Simulation summary

[HSE06] Ti-Co-Ag compound Ti4CoAg [P4/mmm, no. 123], V_Ag (q = 0) defect, supercell size: 24 atoms: density of electronic states g(E) within roughly 0.4 eV on either side of the Fermi level = 0.483 states/eV per atom, spin polarization ratio near the Fermi energy = 16.22 %, total spin moment ms of the cell = 2.374 μ_B, maximum local spin moment = 1.563 μ_B
[PBEsol] Fe-Co-Pt-Ni compound Fe2Co2PtNi3 [Pmm2, no. 25], V_Fe (q = 0) defect (next to 2 Co, 6 Ni and 4 Pt), supercell size: 32 atoms: density of electronic states g(E) within roughly 0.4 eV on either side of the Fermi level = 0.948 states/eV per atom, spin polarization ratio near the Fermi energy = -40.25 %, total spin moment ms of the cell = 41.41 μ_B, maximum local spin moment = 2.910 μ_B
[PBEsol] TaCrGaC [P-3m1]: density of electronic states g(E) within roughly 0.4 eV on either side of the Fermi level = 0.664 states/eV per atom
[LDA] hafnium nickel silicide (HfNi2Si2) [I4/mmm, no. 139]: density of electronic states g(E) within roughly 0.4 eV on either side of the Fermi level = 0.556 states/eV per atom
[HSE06] ordered Zr0.2Ti0.8 [C2/m, no. 12], W_Ti defect, 1 out of 24: density of electronic states g(E) within roughly 0.4 eV on either side of the Fermi level = 1.010 states/eV per atom
[optPBE-vdW] ordered TiMoS2.5Se1.5 [P3m1, no. 156], V_Se (q = 0) defect (site 1 of 3), supercell size: 36 atoms: density of electronic states g(E) within roughly 0.4 eV on either side of the Fermi level = 0.366 states/eV per atom
[PBEsol] La2PtSe [R-3m]: density of electronic states g(E) within roughly 0.4 eV on either side of the Fermi level = 0.709 states/eV per atom
[PBEsol] Cu3SbS4 [Pmn21, no. 31], Ta_Sb defect, 1 out of 4: density of electronic states g(E) within roughly 0.4 eV on either side of the Fermi level = 0.252 states/eV per atom
[HSEsol] W-Pt-Cu compound WPt6Cu [P4/mmm, no. 123], Ag_Cu defect, 1 out of 4: density of electronic states g(E) within roughly 0.4 eV on either side of the Fermi level = 0.460 states/eV per atom
[AM05] lanthanum yttrium scandium phosphide (LaY2ScP4) [P2/m, no. 10], Sn_P defect (next to 1 La, 2 Sc and 3 Y), 1 out of 16: density of electronic states g(E) within roughly 0.4 eV on either side of the Fermi level = 0.254 states/eV per atom
[r2SCAN] Zr-Nb-Fe compound Zr2Nb3Fe [R-3m, no. 166], Ru_Fe defect, 1 out of 4: density of electronic states g(E) within roughly 0.4 eV on either side of the Fermi level = 0.861 states/eV per atom
[MS-B86bl] MnTe2 (manganese ditelluride) [P-3m1, no. 164]: density of electronic states g(E) within roughly 0.4 eV on either side of the Fermi level = 0.385 states/eV per atom, spin polarization ratio near the Fermi energy = 61.37 %, maximum local spin moment = 3.547 μ_B; vs measured: MnTe2 (Pa-3): ordered moment = 4.28 μB (for Mn, 4 K, neutron diffraction)
[r2SCAN] Ta-W-Mo compound TaW3Mo2 [P4/mmm, no. 123]: density of electronic states g(E) within roughly 0.4 eV on either side of the Fermi level = 0.419 states/eV per atom, GH = 135.3 GPa, Hill Young's modulus EH = 350.1 GPa, elastic stiffness coefficient c11 = 506.1 GPa, elastic stiffness coefficient c12 = 175.4 GPa, elastic stiffness coefficient c13 = 170.8 GPa
[PBEsol] calcium rhodium oxide (CaRh3O4) [Pm-3n, no. 223], N_O defect, 1 out of 16: density of electronic states g(E) within roughly 0.4 eV on either side of the Fermi level = 0.821 states/eV per atom
[EV93] Ti-Zn-In compound Ti9ZnIn2 [P4/mmm, no. 123], V_Ti (q = 0) defect (site 3 of 4), supercell size: 24 atoms: density of electronic states g(E) within roughly 0.4 eV on either side of the Fermi level = 1.270 states/eV per atom
[LDA] Ba-Au compound Ba2Au3 [Cmcm, no. 63]: density of electronic states g(E) within roughly 0.4 eV on either side of the Fermi level = 0.471 states/eV per atom
[optB88-vdW] La2Ir3NiP4 [P-4m2], neutral La vacancy, 40-atom cell: density of electronic states g(E) within roughly 0.4 eV on either side of the Fermi level = 0.538 states/eV per atom
[HSE06] Rh-Sn compound Rh5Sn [Cmmm, no. 65]: density of electronic states g(E) within roughly 0.4 eV on either side of the Fermi level = 0.755 states/eV per atom
[PBEsol] Hf6ZrNbN8 [Cm]: density of electronic states g(E) within roughly 0.4 eV on either side of the Fermi level = 0.317 states/eV per atom
[r²SCAN+SOC] Rh-Pt-Al compound RhPt4Al5 [P4/m, no. 83]: density of electronic states g(E) within roughly 0.4 eV on either side of the Fermi level = 0.352 states/eV per atom
[HSE06] Nb2VAu2 [I4/mmm], Mo substituting for V, 1 in 5: density of electronic states g(E) within roughly 0.4 eV on either side of the Fermi level = 0.506 states/eV per atom
[SCAN+rVV10] CaYAuSn [F-43m], Zr substituting for Ca, 12.5% Zr: density of electronic states g(E) within roughly 0.4 eV on either side of the Fermi level = 0.416 states/eV per atom
[SCAN] cobalt hafnium silicide (Co2HfSi2) [I4/mmm, no. 139], Re_Si defect, 1 out of 10: density of electronic states g(E) within roughly 0.4 eV on either side of the Fermi level = 0.546 states/eV per atom
[mTASK] TaS2 (tantalum disulphide) [Cm, no. 8]: density of electronic states g(E) within roughly 0.4 eV on either side of the Fermi level = 0.469 states/eV per atom